Substitutional Ni on the Co site in Ca1 Co1 Ga4 [No. 11] (1 of 4 replaced) was studied in HSE06 hybrid DFT, where its DOS within ~0.4 eV of EF equals 0.337 states/eV per atom. Neutral Ni on the Mg site in In3 Mg2 Ni3 [No. 193] (periodic cell with 32 atoms) was studied in r²SCAN+rVV10, where its DOS within ~0.4 eV of EF equals 0.482 states/eV per atom. Within DFT-LDA, Ru2Co3Ni5 [P3m1] is found to have a DOS within ~0.4 eV of EF of 1.335 states/eV per atom, a spin polarization near EF of -34.74 % and a maximum local spin moment of 1.700 μB. A neutral P monovacancy (next to 2 Mo, 1 Nb and 3 Ta) in Mo1 Nb1 P3 Ta1 [No. 8] (periodic cell with 36 atoms) was studied in r²SCAN+SOC, where its DOS within ~0.4 eV of EF equals 0.422 states/eV per atom. Experimentally, NpP (Fm-3m) has an ordered moment of 2.2 μB (for Np). Within HSE06 hybrid DFT, NpP [Pm-3m] is found to have a DOS within ~0.4 eV of EF of 0.655 states/eV per atom, a spin polarization near EF of 76.28 % and a maximum local spin moment of 3.540 μB. Pt substituting for Ir (site 1 of 2) in BaIr [P63/mmc] (1 in 16) was studied in BEEF-vdW, where its DOS within ~0.4 eV of EF equals 1.143 states/eV per atom. Within HSE06 hybrid DFT, a neutral Sc monovacancy in Hf1 Ir9 Sc2 [No. 123] (periodic cell with 24 atoms) is found to have a DOS within ~0.4 eV of EF of 0.603 states/eV per atom. Au1 Cu1 Pd5 Sn1 [No. 38] was studied in HSE06 hybrid DFT, where its DOS within ~0.4 eV of EF equals 0.267 states/eV per atom and its ΔE_mix vs. P-6m2 Cu6AuSn and P-6m2 Pd6AuSn equals -72.77 meV per atom.